Computed values

Crystal	Symmetry	Case	experiment	Functional	Remark	Result
orthorhombic CuAl	Pmma	keeping the AgAl lattice	-	r2SCAN	-	mean distance to the nearest neighbour 2.763 Å; mean distance from the Cu site to its 12 nearest neighbours 2.846 Å
orthorhombic TaNbCN	Pmma	-	-	r2SCAN	-	lattice constant a 5.465 Å; lattice constant b 3.034 Å; lattice constant c 5.240 Å; density 11.46 g/cm³; mean distance to the nearest neighbour 2.210 Å
Ba2CuZn	R3m	-	-	HSE06	without LO-TO splitting	top optical phonon 135 cm-1
KClF6	R-3	-	-	LDA	-	volume 13 Å³/atom
cubic MnZn$_{3}$O$_{4}$	P$\bar{4}$3m	-	-	PET-OMat-S (machine-learned potential)	-	transverse speed of sound in a polycrystal 2.668 km/s; elastic Debye temperature 382.6 K
GeSi5	I-4m2	-3% uniaxial strain along [110]	-	PET-OMat-S (machine-learned potential)	-	mean lattice thermal conductivity at 300 K 57.56 W/(m K); lattice thermal conductivity across the c axis at 300 K 63.69 W/(m K); mean lattice thermal conductivity at 300 K with a single isotope of each element 63.52 W/(m K)
monoclinic Ti$_{2}$Pt$_{3}$	C2/m	-	-	r2SCAN	-	density of states within about 0.2 eV of the Fermi level 0.802 states/eV per atom; Drude plasma energy (mean over directions) 3.171 eV; resistivity times mean free path, ρλ (mean over directions) 13.77 10⁻¹⁶ Ω m²
tetragonal Nb$_{2}$SiGeSe$_{2}$	P$\bar{4}$m2	-	-	optB88-vdW	-	calculated band gap 0.0 eV
rhombohedral β-CuCNS	-	-	-	HSE06+BSE	-	binding energy of the lowest direct exciton 0.322 eV; energy of the lowest bright exciton 3.507 eV; refractive index at 589 nm with excitons 2.410
hexagonal NaCaCO$_{3}$F	P$\bar{6}$m2	-	-	HSE06	-	density 2.488 g/cm³; mean distance to the nearest neighbour 1.738 Å; lattice constant a 5.034 Å; lattice constant c 4.321 Å; mean distance from the Na site to its 9 nearest neighbours 2.769 Å
tetragonal BaAg$_{2}$Br$_{8}$	I422	ε_[110] = +1%, uniaxial	-	PBEsol	-	volume 31 Å³/atom
monoclinic Ba$_{2}$CaPbTe$_{4}$	P2/m	-	-	r2SCAN	-	calculated band gap 2.2 eV
orthorhombic Ti$_{2}$CuAl$_{3}$	Cmmm	-	-	HSE06	-	calculated band gap 0.0 eV
tetragonal Fe$_{7}$Ga	I4/mmm	(110) plane strained biaxially by +3%	-	HSE06	-	net moment 2.5 μB/atom
monoclinic AuMnO$_{2}$	C2/m	-	-	PBEsol	not the ground state	net moment 1.0 μB/atom
trigonal Sn$_{3}$GeS$_{2}$Se$_{6}$	P3m1	(0001) plane strained biaxially by -0.8%	-	HSE06+D3(BJ)	-	calculated smallest direct gap 1.141 eV; energy relative to the unstrained cell 1.493 meV/atom; mean in-plane stress, positive in tension -1.272 GPa
cubic Ti$_{3}$CrN$_{4}$	Pm$\bar{3}$m	-	-	BEEF-vdW	-	net moment 0.3 μB/atom
Zn2SnSiN4	I-4	+1% biaxial strain in the (001) plane	-	r2SCAN+D3(BJ)	-	static permittivity 11
trigonal Ca$_{2}$MgTe$_{3}$	P$\bar{3}$m1	-	-	PBEsol	-	volume 29 Å³/atom
Sb4Se3	R-3m	+2% uniaxial strain along [1-100], other dimensions held	-	r2SCAN+D3(BJ)	-	energy relative to the unstrained cell 3.111 meV/atom; uniaxial stress, positive in tension 1.729 GPa
TiS	P-62m	-	TiS (R-3m): volume = 14.86 Å³/atom (diffraction)	SevenNet-0 (machine-learned potential)	-	volume 17 Å³/atom
tetragonal W$_{3}$Si$_{4}$	I4/mmm	-	-	r2SCAN	-	resistivity from phonons at 300 K (in the basal plane) 21.32 μΩ cm; resistivity from phonons at 300 K (along c) 17.85 μΩ cm; electron-phonon coupling constant λ 0.140; electrons' mean free path at 300 K 18.81 nm
hexagonal TaVB$_{4}$	P6/mmm	m/n superlattice, m = 1, n = 1	-	HSE06	-	volume 8 Å³/atom
tetragonal RhCu$_{2}$Al$_{3}$	P4/mmm	-	-	PET-OMat-S (machine-learned potential)	-	energy of formation -0.5 eV/atom
orthorhombic SrCaIr$_{2}$Fe$_{2}$Sn$_{4}$	C222	-	-	r2SCAN	not the ground state	net moment 0.6 μB/atom
monoclinic CdHg$_{3}$Te$_{3}$Se	Cm	-	-	LDA	-	calculated band gap 0.0 eV
triclinic CsTaOBrCl$_{3}$	P1	-	-	HSE06+D3(BJ)	-	volume 26 Å³/atom
CsTiO6I	P312	-	-	MACE-MPA-0+D3(BJ) (machine-learned potential)	-	elastic constant C44 8.07 GPa; Poisson's ratio (Hill average) 0.335; longitudinal speed of sound in a polycrystal 4.153 km/s; transverse speed of sound in a polycrystal 2.068 km/s; elastic Debye temperature 264.4 K
gamma-MoC	P-6m2	+1% biaxial strain in the (10-10) plane	unstrained MoC (NaCl type, Fm-3m): band gap = 0 eV (a metal, no gap)	AM05	-	calculated band gap 0.0 eV
tetragonal Y$_{2}$Al	I4/mcm	-	-	r2SCAN	-	energy of formation -0.3 eV/atom
tetragonal Os$_{6}$AlSi	P4/mmm	-	-	r2SCAN+rVV10	-	density of states within about 0.2 eV of the Fermi level 1.397 states/eV per atom
Zr6In2N	Fm-3m	-	-	LDA	-	density of states within about 0.2 eV of the Fermi level 1.154 states/eV per atom